[r²SCAN+rVV10] Sc2O2Se in P-3m1, trigonal, (01-11) surface plane: ionisation energy by the slab's functional = 5.05 eV, electron affinity by the slab's functional = 3.64 eV
[PBE] Ta2Se in P4/nmm, tetragonal: net moment = 0.0 μB/atom
[HSE06] AgAl5S8 in P4332: theoretical least direct gap = 2.16 eV
[PBEsol] hydrogen on the Ge(111) surface strained by +2.5%: grafting energy = 0.000 eV per site
[PBE] rock-salt LaO in Fm-3m: energy of formation = -2.8 eV/atom
[r2SCAN] ScS (scandium monosulfide) in P63/mmc, hexagonal: theoretical band gap = 0.0 eV; vs experimental value: ScS (Fm-3m): band gap 0 eV (metallic, no gap)
[r²SCAN+rVV10] LaMgGa in P-62m, hexagonal, (11-20) surface plane: surface energy = 1.2 J/m2
[r²SCAN+rVV10] CrTiO5 in Cmc21, orthorhombic, (110) surface plane, spin-unpolarized: surface energy = 0.4 J/m2
[r2SCAN] Dy6Ni16Ga7 in Fm-3m, cubic: energy of formation = -0.5 eV/atom
[r²SCAN+rVV10] CsAgAu2S2 in C2/m: volume = 28 Å³/atom
[r²SCAN+rVV10, with faces that PET-OMat relaxed and DFT didn't] BiPO4 in P21/m: formation energy of a 5 nm particle, from slabs that a learned potential alone relaxed = -2.096 eV per atom
[r2SCAN] LiIr2Al in Fm-3m, cubic, (210) surface plane: surface energy = 2.3 J/m2
[r²SCAN+rVV10] CsSbSe2 in P21/c, monoclinic: energy of formation = -0.8 eV/atom
[r2SCAN] K4Ti2(PO4)F9 in P21/c: theoretical least direct gap = 3.63 eV
[a hybrid's calculation of manganese's light (HSE06 ΔSCF on r²SCAN+U's structure, scaled to measurement)] MgZnSnO4 in Imma, orthorhombic: energy of Mn²⁺'s emission = 2.46 eV
[VASP (PBEsol)] CuGaSe2 with 27% CuGaS2, doped with 10^18 cm⁻³ P, grown at 575 °C with anion share 0.5 and copper share 0.9: log10 of the compensating charge per cm³ = 15.15, supersaturation = 0.119 eV